{"formula": "Ca6HfS8", "sg": "Fm-3m", "xc": "DFT-PBEsol", "volume [Å³ per atom]": 23.3}
{"formula": "Y4CSe2", "sg": "Cmmm", "xc": "PET-OMAD-S (machine-learned potential)", "volume [Å³ per atom]": 24.4}
{"formula": "Sc4Pt2Ag", "sg": "R-3m", "xc": "DFT-PBEsol", "volume [Å³ per atom]": 19.5}
{"formula": "cubic Laves phase NbCo2", "xc": "DFT-r2SCAN", "volume [Å³ per atom]": 12.4, "lab value": "volume 12.95 Å³/atom (diffraction)"}
{"formula": "PtCu", "sg": "I41/amd", "xc": "PET-OMat-S (machine-learned potential)", "volume [Å³ per atom]": 13.9}
{"formula": "delafossite AgInO2", "sg": "R-3m", "xc": "DFT-r2SCAN", "volume [Å³ per atom]": 14.8, "lab value": "volume 14.63 Å³/atom (diffraction)"}
{"formula": "CaPtAs", "sg": "P-6m2", "xc": "DFT-r2SCAN", "volume [Å³ per atom]": 21.4}
{"formula": "Ca3V2O8", "sg": "C2/m", "xc": "CHGNet 0.3.0 (machine-learned potential)", "remark": "doubtful: it relaxed to a cell whose proportions differ from the given one's by over 8%", "volume [Å³ per atom]": 13.9}
{"formula": "CdSnWO6", "sg": "P4_2nm", "xc": "DFT-PBEsol", "volume [Å³ per atom]": 12.4}
{"formula": "Y2Mg3SiGe", "sg": "P-1", "xc": "DFT-PBEsol", "volume [Å³ per atom]": 21.8}
{"formula": "InAl4N4As", "sg": "I-4", "xc": "PET-MAD-S 1.6 (machine-learned potential)", "volume [Å³ per atom]": 13.3}
{"formula": "Ca3MgAg2Tl6Al3", "sg": "F222", "xc": "DFT-PBEsol", "volume [Å³ per atom]": 24.4}
{"formula": "RbK2Bi", "sg": "P-6m2", "xc": "PET-MAD-S 1.6 (machine-learned potential)", "volume [Å³ per atom]": 47.3}
{"formula": "Ta2V2Si4As3P", "sg": "I4mm", "xc": "SevenNet-0 (machine-learned potential)", "volume [Å³ per atom]": 15.2}
{"formula": "Pb2CdS3", "sg": "Immm", "xc": "DFT-PBEsol", "volume [Å³ per atom]": 23.6}
{"formula": "ZnInGa", "sg": "P4/nmm", "xc": "PET-MAD-S 1.6 (machine-learned potential)", "volume [Å³ per atom]": 19.5}